Mg2CdHgSe4 in I-42m, Bi substituting for Se, 1 in 16 by r²SCAN+D3(BJ)-ATM → computed width of the largest electronic gap close to E_F 0.580 eV, computed highest occupied to lowest unoccupied eigenvalue gap 0.000 eV
orthorhombic Pb₆S₅Se in #47, neutral Se-on-S antisite (SeS) (site 1 of 3), 24-atom cell by HISS+SOC → computed width of the largest electronic gap close to E_F 0.342 eV, computed highest occupied to lowest unoccupied eigenvalue gap 0.342 eV
trigonal Ba₅Ta₄O₁₅ in #164, substitutional Mn impurity at the Ta site (MnTa) (3-fold site), 1 in 4 by AM05 → computed width of the largest electronic gap close to E_F 1.087 eV, computed highest occupied to lowest unoccupied eigenvalue gap 0.000 eV [experimental value: undoped Ba5Ta4O15 (layered perovskite type, P-3m1): band gap 3.9 eV (powder)]
CsCaCO3F in P-62m by r²SCANh → computed width of the largest electronic gap close to E_F 6.070 eV, computed highest occupied to lowest unoccupied eigenvalue gap 6.070 eV
monoclinic RbH₃O₂ in #9 by MS1 → computed width of the largest electronic gap close to E_F 4.920 eV, computed highest occupied to lowest unoccupied eigenvalue gap 4.920 eV
monoclinic GeGa₄Se₇ in #7, substitutional Sb impurity at the Se site (SbSe) (site 2 of 7), 1 in 28 by HSE06 → computed width of the largest electronic gap close to E_F 1.187 eV, computed highest occupied to lowest unoccupied eigenvalue gap 0.880 eV, net spin magnetic moment per cell 1 μ_B, maximum atom-resolved spin moment 0.293 μ_B
KAuCdS2 in P2/c, As substituting for S, 1 in 12 by HSE06 → computed width of the largest electronic gap close to E_F 1.496 eV, computed highest occupied to lowest unoccupied eigenvalue gap 1.218 eV, net spin magnetic moment per cell 1 μ_B, maximum atom-resolved spin moment 0.322 μ_B
PdFeCl4 in I-4 by BLYP+U → computed width of the largest electronic gap close to E_F 1.123 eV, computed highest occupied to lowest unoccupied eigenvalue gap 0.992 eV
tetragonal Mg₃BN₃ in #123, substitutional C impurity at the B site (CB), 1 in 8 by HSE06 → computed width of the largest electronic gap close to E_F 0.934 eV, computed highest occupied to lowest unoccupied eigenvalue gap 0.000 eV
AuPO4 in C2/c, Se substituting for O (site 2 of 2), 4.17% Se by DSH → computed width of the largest electronic gap close to E_F 3.602 eV, computed highest occupied to lowest unoccupied eigenvalue gap 3.602 eV
tetragonal PtSe in #84 by HSE06 → computed width of the largest electronic gap close to E_F 0.929 eV, computed highest occupied to lowest unoccupied eigenvalue gap 0.929 eV
tetragonal MgCd₄S₅ in #119, neutral interstitial Cd (Cdᵢ), 30-atom cell by HSE06 → computed width of the largest electronic gap close to E_F 1.300 eV, computed highest occupied to lowest unoccupied eigenvalue gap 0.000 eV
HfZr2S3Se3, neutral S vacancy (next to 1 Hf and 2 Zr) in a sheet, 27-atom cell by HSEsol → computed width of the largest electronic gap close to E_F 1.529 eV
cubic BAs by GFN1-xTB (tight binding) → computed width of the largest electronic gap close to E_F 1.249 eV, computed highest occupied to lowest unoccupied eigenvalue gap 1.249 eV [experimental value: band gap 1.82 eV (cubic (zinc blende), single crystal, 300 K, UV-visible absorption)]
CsAuTe2Se in C2/c, neutral Te vacancy, 40-atom cell by PBEsol → computed width of the largest electronic gap close to E_F 0.580 eV, computed highest occupied to lowest unoccupied eigenvalue gap 0.580 eV
Mg2CdHgTe4 in I-4, I substituting for Te, 1 in 16 by HSE06 → computed width of the largest electronic gap close to E_F 1.894 eV, computed highest occupied to lowest unoccupied eigenvalue gap 0.000 eV